Formula, Symmetry, Case, Theory, Remark, Result, experiment
monoclinic TaPt2S3Se3, Cm, -, r2SCAN+D3(BJ), -, volume 20.6 Å³ per atom, -
tetragonal ordered InP0.8As0.2, I-4m2, -, r²SCAN, -, mean electron mass 0.06 electron masses, -
trigonal Sc2AgGa3, P3m1, -, r²SCAN, -, volume 18.4 Å³ per atom, -
Sc2AlGa, P4/mmm, on the lattice of Sc2ZnGa, r²SCAN, -, "density of states within about 0.2 eV of the Fermi level 0.380 states/eV per atom; mean Fermi velocity 4.266 10⁵ m/s; Drude plasma energy (mean over directions) 3.710 eV; Drude plasma energy (in the basal plane) 3.693 eV; Drude plasma energy (along c) 3.746 eV; resistivity times mean free path, ρλ (mean over directions) 19.34 10⁻¹⁶ Ω m²", -
orthorhombic TaNb3AsBi3, Pmm2, -, r2SCAN+SOC, -, theoretical band gap 0.00 eV, -
Pb3S2Se, P4/mmm, -, SevenNet-l3i5 (machine-learned potential), -, lowest optical phonon at the zone centre (negative if imaginary) -36.74 cm⁻¹, -
orthorhombic Sc2NiAs, Amm2, under biaxial strain of -2% in the (001) plane, HSE06, -, theoretical band gap 0.00 eV, -
rhombohedral ordered In0.2Al0.8N, R-3m, under biaxial strain of -0.8% in the (0001) plane, PBEsol, -, "energy relative to the unstrained cell 2.412 meV/atom; mean in-plane stress, positive in tension -5.149 GPa", -
monoclinic Ba3MgCd2O6, C2, -, PBEsol, -, theoretical band gap 2.07 eV, -
trigonal VNbCSn, P-3m1, -, r²SCAN, -, lattice constant a 3.193 Å; lattice constant c 13.36 Å; density 7.733 g/cm³; mean distance to the nearest neighbour 2.315 Å, -
hexagonal boron nitride, -, "+2.4% equibiaxial strain in (0001), other strain components zero", LDA, -, theoretical band gap 3.88 eV, "unstrained BN (hexagonal, P63/mmc): band gap = 5.97 eV (single crystal)"
Hf3Zn, Pm-3m, -, LDA, -, energy of formation -0.12 eV per atom, -
Be2PbS3, P-3m1, -, WC, -, volume 16.0 Å³ per atom, -
Co2MnNiB2, Fmm2, -, PBEsol, -, net moment 0.78 μB per atom, -
hexagonal chromium(II) selenide (CrSe), P63/mmc, -, r²SCAN, not the ground state, volume 19.3 Å³ per atom, volume = 17.69 Å³/atom (diffraction)
monoclinic yttrium niobate (YNbO4), P2/c, at 7.5 GPa, PBEsol, -, static permittivity 16.7, -
tetragonal CuNi2Si, P4/mmm, -, PBEsol, -, volume 10.7 Å³ per atom, -
cubic TaWCr2, Fm-3m, -, HSE06, doubtful: it includes the strain energy of another functional's geometry, energy of formation 0.45 eV per atom, -
Tl2S, P-3m1, -, HSE06, without LO-TO splitting, top optical phonon 190 cm⁻¹, -
Sb3AsO4F4, P1, -, WC, -, hole mass (harmonic mean over directions) 1.762 m_e, -
monoclinic sodium ozonide (NaO3), P21, -, MACE-MPA-0 (machine-learned potential), without LO-TO splitting, top optical phonon 969 cm⁻¹, -
rhombohedral Ti2ZnGa3, R-3m, -, WC, -, density of states within about 0.2 eV of the Fermi level 0.617 states/eV per atom, -
tetragonal ordered Ge0.25Si0.75, P-4m2, under biaxial strain of +0.75% in the (001) plane, Tersoff (force field), -, "energy relative to the unstrained cell 1.044 meV/atom; mean in-plane stress, positive in tension 1.080 GPa", -
orthorhombic WCoPt, Imm2, +1% uniaxial strain parallel to [010], LDA, -, theoretical band gap 0.00 eV, -
tetragonal BaZnAg2Ga, I4mm, -, PBEsol, -, elastic constant C33 76.26 GPa; elastic constant C44 15.84 GPa; highest zone-centre vibration of the computed cell 167.9 cm⁻¹; energy of mixing from BaZn3Ga and BaAg3Ga in the I4mm structure -10.79 meV/atom; Poisson's ratio (Hill average) 0.381; longitudinal speed of sound in a polycrystal 3.232 km/s, -
RuSe2, P42/mnm, -, r²SCAN, -, lowest optical phonon at the zone centre (negative if imaginary) -46.75 cm⁻¹, -
tetragonal TaVWRu, P4mm, -, PET-MAD-S 1.6 (machine-learned potential), -, volume 15.2 Å³ per atom, -
orthorhombic ordered Hf0.25Zr0.75, Pmm2, -, PBEsol, -, energy of formation 0.00 eV per atom, -
Ga2AlBSb4, P-42m, -, PBEsol, doubtful: the gap is so narrow that the bands may be crossed or inverted, theoretical band gap 0.03 eV, -
trigonal ordered Mo0.5W0.5SeTe, P3m1, -, HSE06, -, theoretical smallest direct gap 1.502 eV, -
GeSiO4, I-4, -, LDA, -, theoretical band gap 4.65 eV, -
cubic BaCu2, Fd-3m, -, LDA, -, density of states within about 0.2 eV of the Fermi level 0.349 states/eV per atom; shear modulus (Hill average) 19.28 GPa; Young's modulus (Hill average) 52.30 GPa; elastic constant C11 87.91 GPa; elastic constant C12 47.11 GPa; elastic constant C44 18.56 GPa, -